According to PBE, antiperovskite Sc3BIn (space group Pm-3m) has a volume per atom of 20.6 Å3/atom. In experiments on it, the volume is 18.96 Å³/atom (diffraction).
According to PET-OMat-S (machine-learned potential), InGaN2 (space group Cm) (+1.5% uniaxial strain along [001]) has an energy relative to the unstrained structure of 2.213 meV atom⁻¹ and a tension-positive uniaxial stress of 3.483 GPa.
According to PBEsol, cubic spinel CoFe₂O₄ (remark: doubtful) has an enthalpy of formation of -1.18 eV/atom. Measurements on CoFe2O4 (Fd-3m) find a formation enthalpy of -1089 kJ/mol (298 K, Kubaschewski's thermochemical tables).
According to LDA, CaPbZr₂O₆ (space group Pmm2, #25) has a volume per atom of 13.8 Å3/atom.
At the PBE level, AlAg (space group C2/m, #12) shows a volume per atom of 17.0 Å3/atom. In experiments on AlAg (R-3m), the volume is 17.18 Å³/atom (diffraction).
At the SCAN level, a sheet of Ge2PBr shows an electron affinity (EA) of 4.38 eV.
According to PBE, LaCu₂ (space group P6/mmm, #191) (remark: without LO-TO splitting) has a top zone-centre optical mode of 167 cm-1.
According to PBE, Ga3Sc2AlPN5 (space group P3) (+4.5% biaxial strain in the (11-20) plane) has a calculated minimum direct energy gap of 2.015 eV.
According to LDA, Co2Au (space group I4/mmm) has a DOS near EF (about ±0.2 eV) of 0.923 states/eV per atom, a mean magnitude of the group velocity on the Fermi surface of 3.257 10⁵ m/s, a degree of spin polarisation around EF of -65.47 % and a highest spin magnetic moment among all atomic sites of 1.663 μ_B.
According to MACE-MPA-0 (machine-learned potential), HfTa₃C₂As₂ (space group P3m1, #156) has a stiffness matrix element C44 of 90.01 GPa.
According to PET-OMat-S (machine-learned potential), 2H-Ge ((101̄0) in-plane biaxial strain of +3.6%, no out-of-plane cell relaxation) has a lowest zone-center optical phonon frequency (negative if imaginary) of 59.34 cm-1.
At the AM05 level, HgSnS₂ (space group R3m, #160) shows a calculated band-gap energy of 0.66 eV.
At the PBE level, EuSrSeTe (space group R3m, #160) (-1.5% uniaxial strain parallel to [0001]) shows a lattice parameter a of 4.548 Å, a unit-cell parameter c of 22.00 Å, a density ρ of 5.641 g/cm^3, a mean nearest-neighbour distance of 3.156 Å, a shortest Sr–neighbor distance in the first coordination shell of 3.165 Å and a largest Sr–ligand distance in the first coordination shell of 3.300 Å.
According to PBE, K₂TaNbO₆ (space group R3m, #160) ((0001)-plane biaxial strain: -2.25%) has a volume per atom of 12.8 Å3/atom.
According to PBEsol, Na2LiAlF6 (space group Fm-3m) has a calculated minimum direct energy gap of 6.661 eV.
At the PBE+D3 level, LiAgCl2 (space group R-3m) shows an enthalpy of formation of -1.20 eV/atom.